rev-vdW-DF2 gives a neutral Sn-site vacancy (V(Sn)) (site 1 of 2) in CuGaSn₃O₈ (Cm) (26 atoms per supercell) a density of states within about 0.4 eV of the Fermi level of 0.344 states/eV per atom.

r2SCAN meta-GGA gives the (100) surface of CuSbSe (Pmn21) (5.7 Å film) a surface energy of 0.37 J/m².

optB88-vdW predicts that HfTa₄Si₃(101) surface (I4/mcm) (4.5 Å thick film) (remark: doubtful: it includes the strain energy of another functional's geometry) has a surface energy of 2.17 J/m².

PET-OMat-S (machine-learned potential) gives Al substituting for Sn (Al(Sn)) (site 2 of 2) in HgZnSn₂Sb₄ (I4̄) (substituted fraction x = 1/8) a substitution energy of -0.08 eV.

HSE06 hybrid DFT gives PdAu₂Al₆(100) surface (Immm) (4.2 Å thick film) a density of states within about 0.2 eV of the Fermi level of 0.464 states/eV per atom.

BEEF-vdW predicts that Al₆P₅Sb(100) surface (C2) (17.7 Å thick film) has an ionization potential of 5.57 eV.

OFR2 gives Cs₂AgAuCl₅F (Fmm2) a hole mass (harmonic mean over directions) of 0.699 m_e.

r²SCAN+rVV10 predicts that a neutral Ti-site vacancy (V(Ti)) in Ti₂NbCN₂ (I4/mmm) (supercell size: 30 atoms, reference: pure elements) has a defect formation energy of 3.49 eV.

DFT (PBEsol) predicts that Ta₂VO₆ (C2/m) has a volume of 12.2 Å³ per atom. Measurements on Ta2VO6 (P42/mnm) find a volume of 11.05 Å³/atom (diffraction).

DFT (PBEsol) gives the (100) surface of La2Au2Ga (P4/mbm) (3.9 Å film) a density of states within about 0.2 eV of the Fermi level of 1.149 states/eV per atom.

PET-OMat-S (machine-learned potential) gives Au₂Cu₂Sn (P4/mbm) an elastic constant C44 of 45.87 GPa, a Poisson's ratio (Hill average) of 0.388, a longitudinal speed of sound in a polycrystal of 3.376 km/s, a transverse speed of sound in a polycrystal of 1.446 km/s and an elastic Debye temperature of 189.4 K.

r2SCAN meta-GGA predicts that ZrIrAs(112̄0) surface (P6̄m2) (4.3 Å thick film) has a mean distance to the nearest neighbour of 2.594 Å, a distance between the film's outermost nuclei of 2.638 Å and a shortest distance between two atoms of 2.522 Å.

DFT (PBEsol) predicts that a neutral Si-site vacancy (V(Si)) (site 6 of 11) in Ge₄Si₁₁C (Pm) (32 atoms per supercell) has a density of states within about 0.4 eV of the Fermi level of 0.159 states/eV per atom.

OFR2 gives V₇Cr(100) surface (I4/mmm) (10.4 Å thick film) a theoretical band gap of 0.00 eV.

r²SCAN+SOC gives Nb substituting for W (Nb(W)) in Ta₃W₂ (I4/mmm) (substituted fraction x = 1/10) a density of states within about 0.4 eV of the Fermi level of 0.944 states/eV per atom.

DFT (PBEsol) predicts that Nb₈Co (I4/mmm) has a volume of 16.7 Å³ per atom.

HSE12s gives ZrTaIr₂(110) surface (P4/mmm) (6.3 Å thick film) a density of states within about 0.2 eV of the Fermi level of 0.674 states/eV per atom.

HISS+SOC gives As substituting for Sb (As(Sb)) in K₃Ag₃Sb₂ (R3̄m) (substituted fraction x = 1/8) a theoretical widest gap near the Fermi level of 1.835 eV and a theoretical gap between filled and empty levels of 1.835 eV.

SCAN+rVV10 gives Ni₃Ge(100) surface (I4/mmm) (7.2 Å thick film) a work function of 4.94 eV.

HISS gives TlPS₃(110) surface (Immm) (20.5 Å thick film) an electron affinity of 3.31 eV.

HSEsol gives a thin (112̄0)-oriented layer of SrGeF (around 8 Å in thickness, indices relative to the ordered structure's axes, outermost Ge exchanged for Si) an ionization potential of 3.48 eV.

MACE-MPA-0 (machine-learned potential) predicts that CrMnAl(100) surface (I4mm) (7.1 Å thick film) has a surface energy of 2.56 J/m².

r²SCAN+D3(BJ) gives a 2D slab of Bi₂PoSe₂ (R3m) (1L) a cleavage energy of 0.41 J/m².

TASK gives RuPt₂Ni₂Al₅ (P4mm) a density of states within about 0.2 eV of the Fermi level of 0.327 states/eV per atom.

PET-OMat-S (machine-learned potential) gives SrCa₂Ga (P4/mmm) an energy of formation of -0.22 eV per atom.

HSE06 hybrid DFT gives LaAu₄Ag₂ (I4/mmm) an energy of formation of -0.44 eV per atom.

r²SCAN+SOC gives NbMoAs₂ (Pc) a volume of 16.8 Å³ per atom.

r2SCAN meta-GGA gives neutral Fe on the Ta site (Fe(Ta)) in Ta₄FeP (P4/mcc) (supercell size: 24 atoms, reference: pure elements) (remark: doubtful) a defect formation energy of 1.19 eV.

PET-OMAD-S (machine-learned potential) predicts that neutral B at an interstitial site (Bᵢ) in Pd₃Cu₁₃ (Amm2) (supercell of 32 atoms, under palladium-rich conditions) has a defect formation energy of 0.63 eV.

DFT-LDA predicts that the (110) surface of InSn2Sb (I-42d) (7.0 Å film) has a density of states within about 0.2 eV of the Fermi level of 0.239 states/eV per atom.

MACE-MPA-0 (machine-learned potential) gives K substituting for Sc (K(Sc)) in wolframite-type ScNbO₄ (P2/c) (substituted fraction x = 1/8) a substitution energy of 8.00 eV.

OFR2 gives Pt substituting for Ti (Pt(Ti)) in L12 TiPd₃ (Pm3̄m) (substituted fraction x = 1/8) a substitution energy of 2.20 eV.